DFT results

Task: estimate the PBEsol result for HfRu2TiO8 in P4mm.
Answer: V/N 9 Å^3/atom

Q: What does MACE-MPA-0 (machine-learned potential) give for ordered Si<sub>0.25</sub>Ge<sub>0.75</sub>C in P-43m, #215?
A: The V/N is 12 Å^3/atom.

Q: What does PBE give for Ge<sub>3</sub>N<sub>4</sub> (germanium nitride) in I-43d, #220?
A: The V/N is 12 Å^3/atom.

Task: estimate the PET-MAD-S 1.6 (machine-learned potential) result for Hf2Zr3N5 in R-3m (-1.5% biaxial strain in the (0001) plane).
Answer: V/N 12 Å^3/atom

Q: What does LDA give for O<sub>2</sub>SSnTi in Pmm2, #25?
A: The V/N is 15 Å^3/atom.

Task: estimate the PBE result for NbO<sub>6</sub>SnSr<sub>2</sub> in Fm-3m, #225.
Answer: V/N 15 Å^3/atom

Task: estimate the r²SCAN result for CuTi in P-6m2, #187.
Answer: V/N 14 Å^3/atom
When CuTi (P4/mmm) is measured, the volume is 14.08 Å³/atom (diffraction).

Task: estimate the LDA result for S<sub>6</sub>Sn<sub>2</sub>Ta in P-3m1, #164.
Answer: V/N 20 Å^3/atom

Task: estimate the PET-MAD-S 1.6 (machine-learned potential) result for B1 scandium monosulfide.
Answer: V/N 18 Å^3/atom
In experiments on it, the volume is 17.23 Å³/atom (diffraction).

Task: estimate the PBEsol result for beta-manganese dioxide (-1.2% biaxial strain in the (001) plane).
Answer: V/N 9 Å^3/atom
Experimentally, unstrained MnO2 (P42/mnm) has a volume of 9.30 Å³/atom (diffraction).

Task: estimate the PBE+D3(BJ) result for ZrPtS2Se2 in P2/m.
Answer: V/N 21 Å^3/atom

Task: estimate the PBE result for Bi<sub>2</sub>BrClO<sub>4</sub>Sr<sub>2</sub> in Amm2, #38.
Answer: V/N 22 Å^3/atom

Q: What does MACE-MPA-0+D3(BJ) (machine-learned potential) give for BaBrI in F-43m, #216?
A: The V/N is 42 Å^3/atom.

Task: estimate the PBE result for AsCuIrSb in P3m1, #156.
Answer: V/N 19 Å^3/atom

Task: estimate the PBE result for MnBi in P63/mmc (-1.5% biaxial strain in the (11-20) plane).
Answer: V/N 23 Å^3/atom

Task: estimate the MACE-MPA-0 (machine-learned potential) result for Ruddlesden-Popper barium orthostannate.
Answer: V/N 17 Å^3/atom
Experimentally, it has a volume of 16.17 Å³/atom (diffraction).

Task: estimate the SevenNet-l3i5 (machine-learned potential) result for Cl<sub>4</sub>MnNa<sub>2</sub> in Pbam, #55 (+3% uniaxial strain along [001]).
Answer: V/N 23 Å^3/atom
As measured, unstrained Cl4MnNa2 (Pbam) has a volume of 22.66 Å³/atom (diffraction).

Task: estimate the PBEsol result for NiPt in R-3m, #166.
Answer: V/N 13 Å^3/atom

Task: estimate the PET-MAD-S 1.6 (machine-learned potential) result for Hf3TiAl2C2 in P3m1.
Answer: V/N 16 Å^3/atom

Task: estimate the PBE result for scheelite-type IO<sub>4</sub>Rb.
Answer: V/N 21 Å^3/atom
Experiment gives it a volume of 19.04 Å³/atom (diffraction).

Task: estimate the rigid-ion Morse (force field) result for O<sub>6</sub>Si<sub>2</sub>Sn in C2, #5 (-3% uniaxial strain along [100]).
Answer: V/N 15 Å^3/atom

Q: What does LDA give for AgBiLi<sub>2</sub> in Fm-3m, #225?
A: The V/N is 17 Å^3/atom.
When AgBiLi2 (F-43m) is measured, the volume is 19.10 Å³/atom (diffraction).

Task: estimate the MACE-MPA-0 (machine-learned potential) result for tetragonal PbTiO3 in P4mm (at 5 GPa).
Answer: V/N 13 Å^3/atom
Measurements on PbTiO3 (P4mm) at ambient pressure find a volume of 12.67 Å³/atom (158 K, diffraction).

Q: What does GFN1-xTB (tight binding) give for N<sub>11</sub>Si<sub>6</sub>Y<sub>3</sub> in P4bm, #100?
A: The V/N is 13 Å^3/atom.